Simulation summary

DFT (LDA) run on As1 C1 Cd2 Cr4 in P-3m1 (remark: not the ground state; doubtful: it includes the strain energy of another functional's geometry) finished: enthalpy of formation = 0.25 eV/atom
r2SCAN+rVV10 run on Pt1 S8 Sn1 Ti2 in P3m1 finished: calculated band gap = 0.39 eV
r2SCAN+D3(BJ) run on C6H2B2Cl2O4 in P-1, at 6 GPa finished: atomic volume = 10.2 Å³/atom; vs experiment: C6H2B2Cl2O4 (P-1) at ambient pressure: volume 13.04 Å³/atom (100 K, diffraction)
DFT-PBEsol run on Br10 Cs1 P2 Rb3 in Pmm2, at 0.5 GPa finished: hole effective mass (harmonic mean over directions) = 1.553 m₀
r2SCAN+D3(BJ) run on Hf3 Pt1 S8 in P-3m1 finished: hole effective mass (harmonic mean over directions) = 1.078 m₀
rev-vdW-DF2 run on Hf1 Nb1 Se8 Zr2 in P2/m finished: D(E) averaged from about 0.4 eV below to about 0.4 eV above E_F = 0.337 states/eV per atom
PET-OMat-S (machine-learned potential) run on Al1 Co1 Pb1 in Pnma finished: enthalpy of formation = 0.05 eV/atom
PBEsol+SOC run on Fe5 Si1 in P-3m1 finished: net magnetization = 1.69 Bohr magnetons per atom